First-principles data

| crystal | symmetry | method | V/N [A^3/atom] | lab value |
|---|---|---|---|---|
| B27 titanium monosilicide | - | PET-OMat-S (machine-learned potential) | 15 | - |
| GaN | P63/mmc | PET-OMAD-S (machine-learned potential) | 10 | GaN (P63mc): volume 11.52 Å³/atom (diffraction) |